Simulation summary

Compound; Symmetry; System; Method; Remark; Result; experimental value
nitrogen; C2/m; -; HSE06+D3; -; maximum first-shell N–neighbour separation r_max 1.102 angstrom; -
Hg2Mg5S7; I-4m2; -; DFT-HSE06; -; "computed minimum direct band gap 2.047 eV; harmonic mean of the directional hole effective masses 0.754 m_0; modulus of rigidity (Hill average) 19.90 GPa; Hill-averaged Young's modulus 53.69 GPa; elastic stiffness constant C11 92.44 GPa; elastic stiffness constant C12 34.70 GPa"; -
silica; P21/c; -; DFT-PBEsol; -; volume 16.4 A^3/atom; SiO2 (P3221): volume 12.58 Å³/atom (298 K, diffraction)
Cr3As2O8; P-1; on the lattice of Cu3As2O8; DFT-HSE06; doubtful: two programs disagree under PBEsol; max. atomic spin moment ms 3.273 μ_B; -
Li3TaO4; I-43m; -; DFT-PBEsol; -; "threshold energy for strong absorption (10 per micrometer) 5.111 eV; spectral reflectance at 589 nm 13.14 %; n(589 nm) 2.138; extinction coefficient κ (λ = 589 nm) 0.000; n(193 nm) 1.991; extinction coefficient κ (λ = 193 nm) 1.293"; -
Pt5AgP; P4/mmm; -; SCAN; -; density of states N(E) averaged over approximately EF ± 0.2 eV 0.745 states/eV per atom; -
C9H6FeO8; P-1; pressure: 0.5 GPa; HSE06+D3(BJ); without LO-TO splitting; highest Γ-point phonon frequency 3213 cm-1; -
MgHg2S3; P-3m1; -; DFT-r2SCAN; doubtful; enthalpy of formation -0.54 eV/atom; -
HfSnS2Se2; P-3m1; -; rev-vdW-DF2; -; volume 23.8 A^3/atom; -
tantala; I4/mmm; -; r²SCAN+rVV10; -; average electron effective mass 0.54 m_0; -
ordered Ge0.75Si0.25; C2/m; [100] axis strained by +1.5%, remaining dimensions unchanged; DFT-r2SCAN; -; "mean nearest-neighbor separation 2.422 angstrom; min. Si–1NN distance 2.383 angstrom; maximum first-shell Si–neighbour separation r_max 2.429 angstrom"; -
Pb3SnSe3Te; Amm2; -3% isotropic strain within the (001) plane; TASK; -; computed VBM–CBM gap 0.19 eV; -
ordered Hf0.25Ti0.75O2; C2/m; -; revTPSS; -; harmonic mean of the directional hole effective masses 2.444 m_0; -
C20H14F4O4; P-1; -; HSE06+D3(BJ); -; wavenumber of the lowest-lying optical phonon at the Brillouin zone centre (negative if imaginary) 29.85 cm-1; -
ZrCo6Ge6; P6/mmm; -; DFT-r2SCAN; -; volume 12.9 A^3/atom; volume 13.32 Å³/atom (diffraction)
LaCoGe3; I4mm; -; MS-B86bl; -; density of states N(E) averaged over approximately EF ± 0.2 eV 0.364 states/eV per atom; -
ordered Cd0.25Zn0.75O; R-3m; -; DFT-HSE06; doubtful: it includes the strain energy of another functional's geometry; enthalpy of formation -1.30 eV/atom; -
Ni3RhPt4; I4/mmm; -; SevenNet-l3i5 (machine-learned potential); -; volume 13.8 A^3/atom; -
Sr3Sb2P; P-62m; +1.2% shear strain between [1-100] and [11-20]; DFT-HSE06; -; computed VBM–CBM gap 0.45 eV; -
GdMn2Si2; I4/mmm; -0.8% isotropic strain within the (001) plane; SevenNet-l3i5 (machine-learned potential); -; volume 15.8 A^3/atom; -
SrMg6Zn4; P-6m2; -; MACE-MPA-0 (machine-learned potential); -; "elastic stiffness constant C44 26.88 GPa; Poisson's ratio (Voigt–Reuss–Hill average) 0.269; polycrystalline P-wave velocity 4.375 km s⁻¹; polycrystalline transverse sound velocity 2.458 km s⁻¹; Debye temperature ΘD from the average sound velocity 292.6 K"; -
rhombohedral bismuth; -; -2% isotropic strain within the (10-10) plane; WC; -; computed VBM–CBM gap 0.00 eV; unstrained Bi (R-3m): smallest direct gap 0.01 eV (semimetal, gap at L point, approximate)
chalcopyrite copper indium telluride; -; -; DFT-HSE06; -; computed minimum direct band gap 1.030 eV; band gap 0.95 eV (chalcopyrite, 298 K)
VSnPtSe6; P3m1; -; DFT (LDA); -; total magnetic moment per atom 0.14 μB per atom; -